HfO$_6$Sn$_2$Zr (P4/mmm, No. 123) by DFT-r2SCAN -> calculated direct band gap 2.123 eV
ordered Si$_{0.5}$Sn$_{0.5}$ (P6$_3$mc, No. 186) by PW91 (remark: doubtful: the gap is so narrow that the bands may be crossed or inverted) -> calculated band gap E$_g$ 0.1 eV
LuO$_7$ScSi$_2$ (C2/m, No. 12), C2 order with 67% unlike pairs by DFT-r2SCAN -> electron effective mass m* 2.29 m_0
2H-CuInO2 (P63/mmc), +2.4% biaxial strain in the (0001) plane by PET-OMAD-S+D3(BJ) (machine-learned potential) (remark: without LO-TO splitting) -> highest-frequency Γ mode without LO–TO splitting 717 1/cm; vs expt.: unstrained CuInO2 (3-layer polytype, R-3m): highest zone-centre phonon 678 cm⁻¹ (powder, Raman)
Cl$_6$GeK$_2$Sn (Pm, No. 6), +0.75% biaxial strain in the (100) plane by DFT-PBEsol -> mean atomic volume 30 Å³/atom
ordered In$_{0.75}$Al$_{0.25}$As (R3m, No. 160), +0.75% biaxial strain in the (0001) plane by DFT-PBEsol -> E$_{strained}$ − E$_{unstrained}$ 1.164 meV/atom, mean in-plane stress (negative in compression) 0.893 GPa
C$_4$N$_4$Nb$_7$Ta (C2, No. 5), +2.4% biaxial strain in the (001) plane, other dimensions held by DFT-r2SCAN -> density of electronic states g(E) within roughly 0.4 eV on either side of the Fermi level 0.548 states/eV per atom, E$_{strained}$ − E$_{unstrained}$ 25.80 meV/atom, mean in-plane stress (negative in compression) 14.75 GPa
S$_4$SnTi (Imma, No. 74), +1% uniaxial strain along [010] by SevenNet-l3i5 (machine-learned potential) -> mean atomic volume 23 Å³/atom
Co$_3$Na$_3$O$_8$Te (C2/m, No. 12) by DFT-r2SCAN -> total magnetic moment per atom 0.1 μB/atom
Br$_3$CoLa$_3$ (Pm-3m, No. 221) by PET-OMat-S (machine-learned potential) (remark: without LO-TO splitting) -> highest-frequency Γ mode without LO–TO splitting 168 1/cm
SbSe2F (Amm2) by DFT-PBEsol -> mean atomic volume 33 Å³/atom
CeAu4Si2 (Cmmm), +1.5% biaxial strain in the (100) plane by DFT-PBE -> unit-cell edge length a 4.311 Å, cell parameter along the b axis 14.18 Å, c lattice constant 4.435 Å, density 12.06 g/cm3, mean nearest-neighbor separation 2.591 Å, d$_{min}$(Si–first shell) 2.363 Å
AuPt (P-6m2, No. 187) by DFT-PBEsol -> compression modulus 227 GPa
GaVO4 (Pmc21), -1% biaxial strain in the (001) plane by DFT-PBE -> E$_{strained}$ − E$_{unstrained}$ 1.651 meV/atom, mean in-plane stress (negative in compression) -2.097 GPa
ordered Zr$_{0.5}$Ti$_{0.5}$N (P4/mmm, No. 123) by optB88-vdW -> mean atomic volume 11 Å³/atom
RbYV2O6 (P4/mmm) by PET-OMat-S (machine-learned potential) -> elastic constant C$_{44}$ 82.76 GPa
Ba$_2$CoO$_6$W (Fm-3m, No. 225) by DFT-HSE06 -> largest local spin magnetic moment μ$_{spin}$ 2.725 μB; vs expt.: ordered moment 2 μB (cubic double perovskite, rock-salt ordered, powder, for Co, 2 K, neutron diffraction)
AlAsPTl (P3m1, No. 156) by DFT-PBE -> formation energy -0.1 eV per atom
Cu$_2$O (R-3m, No. 166), +2.4% uniaxial strain along [1-100] by PBE+D3 -> calculated direct band gap 1.095 eV; vs expt.: unstrained Cu2O (Pn-3m): band gap 2.17 eV (0 K, direct)
BCr$_2$Ta$_4$ (Fd-3m, No. 227) by DFT-PBE -> mean atomic volume 15 Å³/atom
A15 GaV$_3$ by DFT-PBEsol -> mean atomic volume 13 Å³/atom
NbWS3Se (C2/m), -1.5% biaxial strain in the (100) plane by PBE+D3(BJ) -> unit-cell edge length a 25.03 Å, cell parameter along the b axis 3.211 Å, c lattice constant 5.563 Å, density 6.874 g/cm3, mean nearest-neighbor separation 2.434 Å, d$_{min}$(Se–first shell) 2.538 Å
InPS4 (I-4), +3% uniaxial strain along [100], other dimensions held by DFT-PBE -> direction-averaged hole mass m$_h$ (harmonic mean) 1.005 m_0, E$_{strained}$ − E$_{unstrained}$ 1.882 meV/atom, axial stress under uniaxial loading (tensile positive) 0.835 GPa
LiSScTe (Pmm2, No. 25), -3% biaxial strain in the (001) plane, other dimensions held by revTPSS -> E$_{strained}$ − E$_{unstrained}$ 21.61 meV/atom, mean in-plane stress (negative in compression) -5.081 GPa